First-principles data

ordered Ga0.5Al0.5As0.5Sb0.5 in No. 156, uniaxially strained by -0.8% along [0001]; PET-OMAD-S (machine-learned potential); volume 25 Å³/atom
AlLuO3 (aluminum lutetium oxide) in No. 156; PBE+D3(BJ); volume 12 Å³/atom
ordered Hf0.25Ti0.75Si0.75Ge0.25 in No. 6, +1.2% isotropic strain within the (010) plane; PBE; volume 16 Å³/atom
ordered Al0.25Sc0.5Ga0.25N in No. 12; PET-OMAD-S (machine-learned potential); volume 10 Å³/atom
ilmenite-type manganese titanate, -3% isotropic strain within the (0001) plane; PBEsol; volume 10 Å³/atom; vs lab value: unstrained MnTiO3 (R-3): volume = 10.89 Å³/atom (diffraction)
ordered In1.5Ga0.5O3 in No. 146; PBE; volume 12 Å³/atom
ordered Zr0.25Ti0.75O2 in No. 12, at p = 12 GPa; PET-OMAD-S (machine-learned potential); volume 10 Å³/atom
ordered MgSe0.75Te0.25 in No. 8, +3% isotropic strain within the (001) plane; PBEsol; volume 28 Å³/atom
Ba2BiTaS6 (barium bismuth tantalum sulfide) in No. 225; PET-OMat-S (machine-learned potential); volume 27 Å³/atom
ordered Ga0.5Al0.5Sb in No. 156, +2% isotropic strain within the (11-20) plane; PBEsol; volume 30 Å³/atom
B2 BeCo; LDA; volume 8 Å³/atom; vs lab value: volume = 8.85 Å³/atom (diffraction)
ordered InSe0.5S0.5 in No. 160; PBEsol+D3; volume 26 Å³/atom
zincblende zinc selenide in No. 216; AM05; volume 22 Å³/atom; vs lab value: volume = 22.55 Å³/atom (diffraction)
cubic scandium oxide; r2SCAN; volume 12 Å³/atom; vs lab value: volume = 11.96 Å³/atom (diffraction)
ordered BiOI0.5Cl0.5 in No. 31; r²SCAN+D3(BJ); volume 23 Å³/atom
bismuth in No. 51; LDA (remark: doubtful); volume 33 Å³/atom; vs lab value: Bi (R-3m): volume = 35.39 Å³/atom (diffraction)
SrZrZn4Sb4 (strontium zirconium zinc antimonide) in No. 10, -1.5% isotropic strain within the (001) plane; PBEsol; volume 24 Å³/atom
Ge2 O3 Zn1 in No. 129; rev-vdW-DF2; volume 15 Å³/atom
Mn-Hg-Pb compound Mn4HgPb in No. 187, +2.4% isotropic strain within the (10-10) plane; PBEsol; volume 17 Å³/atom
TiMoS3Se in P3m1, -1.5% uniaxial strain along [11-20]; LDA; volume 18 Å³/atom
ZnSiN2 in P3m1, +1% uniaxial strain along [0001]; PBEsol; volume 11 Å³/atom
ordered InSb0.25As0.75 in No. 25; PET-MAD-S 1.6 (machine-learned potential); volume 30 Å³/atom
VNbC2 in P-6m2, -1% biaxial strain in the (0001) plane; PBEsol; volume 10 Å³/atom
CsCl-type AlRu, uniaxially strained by -1% along [111]; SevenNet-l3i5 (machine-learned potential); volume 14 Å³/atom; vs lab value: unstrained AlRu (Pm-3m): volume = 13.39 Å³/atom (diffraction)